DFT results

| compound | symmetry | case | functional | remark | theoretical band gap [eV] | measured |
|---|---|---|---|---|---|---|
| cubic BaSnO3 | Pm-3m | - | HSE | - | 2.58 | band gap 3.1 eV (perovskite) |
| FeB-type TiSi | - | +1% biaxial strain in the (001) plane, other dimensions held | HSE | - | 0.00 | unstrained TiSi (Pnma): band gap 0 eV (metallic, no gap) |
| Ba2FeTaO6 | Fm-3m | - | PBEsol+U+SOC | not the ground state | 1.57 | - |
| HgPbCl6 | R-3 | - | RS-DDH | - | 1.91 | - |
| In4As3N | Pm-3m | - | rev-vdW-DF2 | - | 0.00 | - |
| B4N3P | Cm | -0.5% biaxial strain in the (001) plane | HSE | - | 1.85 | - |
| NaSrTeI | R3m | - | WC | - | 2.52 | - |
| SbP | P-3m1 | - | r2SCAN+D4 | - | 0.00 | - |
| K2NaH2F | Cm | +2.4% biaxial strain in the (001) plane | GGA-PBEsol | - | 3.04 | - |
| NaGeP | P63mc | - | B3PW91 | - | 1.57 | - |
| NaSnBr3 | Cmc21 | +1% biaxial strain in the (010) plane | HLE16 | - | 3.32 | - |
| ordered Mg0.25Hg0.75S | P3m1 | +6.75% shear strain between [1-100] and [0001] | OFR2 | - | 0.16 | - |
| CsKIn2O2 | Cm | +2.4% shear strain between [001] and [010] | optB88-vdW | - | 0.85 | - |
| CuInSiGeO6 | R3 | - | GGA-PBEsol | - | 0.00 | - |
| ordered Si0.5Ge0.3Sn0.2 | R3m | at 2 GPa | r²SCAN | - | 0.00 | - |
| Cs2KZrOH5 | I4mm | - | mBEEF | - | 2.51 | - |
| LiCd2AlSe4 | I-4 | - | r2SCAN+D4 | - | 2.21 | - |
| Hf2Ru | I4/mmm | on the lattice of Ti2Ru | LDA (VWN) | - | 0.00 | - |
| MgTe | F-43m | - | GGA-PBEsol | - | 2.35 | band gap 3.5 eV (quoted in the Experimental column of Table 1) |
| NbRh | P4/mmm | +2.4% shear strain between [100] and [001] | SCAN | - | 0.00 | unstrained NbRh (L1_0, P4/mmm): band gap 0 eV (a metal, no gap) |
| Cd3HgZn2Te5Se | Cm | - | HSEsol | - | 1.21 | - |
| Li2CdGeSe2Te2 | Fmm2 | +2% biaxial strain in the (010) plane, other dimensions held | HSE | - | 1.39 | - |
| NbRhPb | F-43m | - | revM06 | - | 2.82 | - |
| NbTa2Mo3 | Amm2 | on the lattice of NbW2Mo3 | r²SCAN | - | 0.00 | - |
| Cu2OSe | Cc | - | HSE | doubtful: a missing or small moment may come from starting with too little spin, or none | 0.00 | - |
| FeIn3 | P42/mnm | - | BEEF-vdW | - | 0.27 | - |
| ZrS3 | P21/m | +1.5% uniaxial strain along [010] | HSE06+D3(BJ) | - | 2.05 | unstrained ZrS3 (monoclinic, P21/m): optical gap 2.17 eV (single crystal, optical transmission) |
| Pt2Cu2AsPS4 | Cm | - | HSE | doubtful | 0.70 | - |
| CrIr5 | Cmmm | on the lattice of CrCu5 | GGA-PBEsol | - | 0.00 | - |
| CaTlN | P4/nmm | - | HSE12s | - | 0.00 | - |
| gamma-P3N5 | - | at 4 GPa | TASK | - | 3.91 | P3N5 (amorphous): optical gap 5.1 eV (film, approximate value) |
| 2H-WTe2 | - | +1.6% biaxial strain in the (0001) plane | mBJ | - | 0.80 | WTe2 (1T' monolayer, Pmn21): band gap 0.06 eV (monolayer, film, ARPES) |